Simulation summary

| compound | space group | case | functional | remark | result | measured |
|---|---|---|---|---|---|---|
| SrPbWMoO8 | I-4 | on the lattice of BaSrWMoO8 | DD-RSH-CAM+SOC | - | computed band gap 5.71 eV | - |
| NiAg2Cu3 | P2/m, no. 10 | - | r2SCAN meta-GGA | - | volume 13.2 Å³ per atom | - |
| Ba3BeN2O | P4/mmm, no. 123 | - | HSE06 hybrid DFT | without LO-TO splitting | highest zone-center phonon frequency 1206 cm⁻¹ | - |
| FeB | P-6m2 | +1.5% biaxial strain in the (11-20) plane | r2SCAN meta-GGA | without LO-TO splitting | highest zone-center phonon frequency 608 cm⁻¹ | - |
| Pb2Sn2S3Se | R-3m | -4.5% uniaxial strain along [0001], other dimensions held | r²SCAN+rVV10 | - | energy relative to the unstrained cell 14.28 meV/atom; uniaxial stress, positive in tension -3.991 GPa | - |
| Li2SnGeS4 | I-42m | - | r2SCAN meta-GGA | - | volume 20.4 Å³ per atom | - |
| MgYPdCu | F-43m, no. 216 | - | r2SCAN meta-GGA | - | computed band gap 0.00 eV | - |
| GeInF5 | C2/c, no. 15 | - | HSE06 hybrid DFT | - | computed smallest direct gap 4.748 eV | - |
| metacinnabar (HgS) | - | - | r2SCAN meta-GGA | - | volume 26.2 Å³ per atom | volume 25.05 Å³/atom (diffraction) |
| AlB2-type VB2 | P6/mmm | - | r2SCAN meta-GGA | - | density 5.180 g/cm³; mean distance to the nearest neighbour 1.912 Å; lattice constant a 2.985 Å; lattice constant c 3.014 Å; mean distance from V to its 12 nearest neighbours 2.289 Å | density 5.1 g/cm³ (hexagonal, theoretical density), a = 2.998, c = 3.055 Å (C32 (AlB2 type)) |
| BeCuF4 | P21/c, no. 14 | - | r2SCAN meta-GGA | - | net magnetic moment 0.17 μB per atom | - |
| ErPtBi | F-43m, no. 216 | - | r2SCAN meta-GGA | - | density of states within about 0.2 eV of the Fermi level 2.377 states/eV per atom; mean Fermi velocity 0.336 10⁵ m/s; spin polarisation near the Fermi level -96.95 %; largest spin moment on one atom 2.908 μB | - |
| CaBi2S2O2 | Cm, no. 8 | - | r2SCAN meta-GGA | - | mean distance from O to its 3 nearest neighbours 2.286 Å; mean distance from S to its 3 nearest neighbours 2.727 Å | - |
| Ga2Te3 | I41md | +0.75% biaxial strain in the (001) plane | r2SCAN meta-GGA | - | volume 36.2 Å³ per atom | - |
| Rb2K2AuICl2 | P2/m | - | r²SCAN+SOC | - | mean electron effective mass 0.65 electron masses | - |
| Cd2MgS3 | P63mc, no. 186 | - | HSE06 hybrid DFT | - | computed band gap 2.69 eV | - |